Simulation summary

1. BaV2O5(SeO3) (space group Pnma): r²SCAN+D4 volume 13.9 Å³/atom [expt.: volume 14.02 Å³/atom (296 K, diffraction)]
2. cubic beryllium telluride (space group F4̄3m, #216): PBE0 elastic constant C33 104 GPa, elastic constant C44 53.4 GPa, elastic constant C66 53.4 GPa
3. Tl2TeI6 (space group P21/c): r²SCAN-L lattice constant a 7.891 Å, lattice constant b 8.520 Å, lattice constant c 13.788 Å, cell angle β 124.30 degrees [expt.: a = 7.765, b = 8.174, c = 13.756 Å (X-ray powder diffraction, on the paper's own axes)]
4. iron pyrite (FeS₂): r²SCAN+D3 longitudinal speed of sound 8.42 km/s, transverse speed of sound 5.42 km/s, Debye temperature 751 K [expt.: longitudinal speed of sound 8000 m/s, or 8 km/s (pyrite, average P-wave velocity of mineral), transverse speed of sound 5.006 km/s (295 K, Voigt-Reuss-Hill average of measured elastic constants), Debye temperature 645 K (from Debye-type fit to thermal expansion)]
5. L21 AlNbNi₂: AM05 magnetic moment 0.00 μB/atom
6. cubic SnIrMn (space group F4̄3m, #216): r²SCAN+D4 (remark: in its own antiferromagnetic order) magnetic moment 0.00 μB/atom
7. tetragonal perovskite lead titanate: PBE volume 14.1 Å³/atom [expt.: volume 12.68 Å³/atom (298 K, diffraction)]
8. AlNb₄C₃ MAX phase: optB86b-vdW bulk modulus 223 GPa